crystal	space group	system	theory	remark	result	lab value
CrBiS2	C2/m	-	PBEsol+DMFT	-	largest long-lived d-shell local moment in the paramagnetic state 3.099 μB; maximum instantaneous local moment of a d shell 3.322 μB	-
CrFCl2	Immm	+2% (001) biaxial strain, out-of-plane dimension fixed	DD-r²SCANH	-	theoretical energy band gap 4.20 eV	-
stannite Ag2CoSnS4	-	-	PBEsol	-	net magnetization 0.36 Bohr magnetons per atom	-
tetragonal zircon bismuth orthovanadate	I41/amd	(001) plane strained biaxially by -2.4%	PET-OMat-S (machine-learned potential)	-	average volume per atom 14.4 Å³/atom	unstrained BiVO4 (I41/amd): volume 14.63 Å³/atom (diffraction)
C8H4N2S2	P21/c	-	LDA	doubtful	CBM effective mass 4.39 m₀	-
InAl3AsSb3	Pmm2	using the InAl3PSb3 cell parameters	HSE06	-	theoretical smallest valence-to-conduction band gap at the same k-point 1.251 eV	-
Ba2AlNbO6 (barium aluminum niobate)	Fm-3m	-	PBEsol	doubtful	CBM effective mass 0.96 m₀	-
HgZn6S7	R3m	-	HSE06	doubtful: it includes the strain energy of another functional's geometry	heat of formation -0.82 eV atom⁻¹	-